YPtSn (P6₃mc)
functional: HISS+SOC
volume: 22 Å³ per atom

MgZnCd2Te4 (Cm), +1.5% biaxial strain in the (010) plane
functional: GGA-PBEsol
volume: 33 Å³ per atom

Cs₂SrMnBr₆ (Fm-3m)
functional: GGA-PBEsol
volume: 35 Å³ per atom

MgGeP₂O₈ (C2/m), under uniaxial strain of -1% in the [001] direction
functional: GGA-PBEsol
volume: 10 Å³ per atom

ReRh₂ (Immm)
functional: LDA+SOC
volume: 14 Å³ per atom

Sc₃GaPb (Pm-3m)
functional: PET-OMAD-S (machine-learned potential)
volume: 25 Å³ per atom

InLiSn (F-43m)
functional: WC
volume: 22 Å³ per atom
expt.: volume 24.80 Å³/atom (diffraction)

VRh (Cmmm), under biaxial strain of +3% in the (100) plane
functional: TM
volume: 14 Å³ per atom
expt.: unstrained VRh (P4/mmm): volume 13.58 Å³/atom (diffraction)

Rb₂NaTiOF₅ (I4mm)
functional: GGA-PBEsol
volume: 15 Å³ per atom

Mg₄Zn₂GeO₈ (I4/mmm)
functional: rigid-ion Morse (force field)
volume: 10 Å³ per atom

Mg₄Pt₃AuGa₂ (C2), under biaxial strain of +1% in the (001) plane
functional: r²SCAN
volume: 18 Å³ per atom

W₂AlC (P6₃/mmc)
functional: r²SCAN
volume: 13 Å³ per atom

Au₃GaSb₂ (I4/mmm)
functional: r²SCAN
volume: 22 Å³ per atom

ZrNb₂Si₆ (C222)
functional: MS1
volume: 15 Å³ per atom

K2BaW2O8 (R-3m)
functional: r²SCAN
volume: 17 Å³ per atom

RhAgTe₄ (P2/m)
functional: HSE
volume: 27 Å³ per atom

TaNb₃B₄ (Cm)
functional: r²SCAN
volume: 11 Å³ per atom

HfIn₃N₄ (Pm-3m), under biaxial strain of -0.8% in the (110) plane
functional: r²SCAN
volume: 13 Å³ per atom

ScPt₂Zn₃ (P6/mmm)
functional: DFT-LDA
volume: 15 Å³ per atom

GaAl₃N₃P (Cm), under biaxial strain of -3% in the (010) plane
functional: DFT-LDA
volume: 12 Å³ per atom

strontium tin oxide (SrSnO₃) (R-3)
functional: PET-OMat-S (machine-learned potential)
volume: 15 Å³ per atom
expt.: SrSnO3 (Pnma): volume 13.13 Å³/atom (diffraction)

Y₂CuAgSn (Amm2), at 2 GPa
functional: r²SCAN
volume: 22 Å³ per atom

MgSbO₂F (P2₁/m), under uniaxial strain of -2% in the [001] direction
functional: BEEF-vdW
volume: 14 Å³ per atom

Al₅C₃N (P6₃mc), under uniaxial strain of +1% in the [11-20] direction
functional: r²SCAN
volume: 11 Å³ per atom
expt.: unstrained Al5C3N (P63mc): volume 11.22 Å³/atom (diffraction)